DFT results

With rev-vdW-DF2, we obtain for a free-standing 2D crystal of orthorhombic GeSe (1 monolayer) a valence band maximum below the vacuum level of 4.68 eV. In experiments on GeSe (orthorhombic (GeS-type, Pnma)), the ionisation energy is 5.47 eV (photoemission).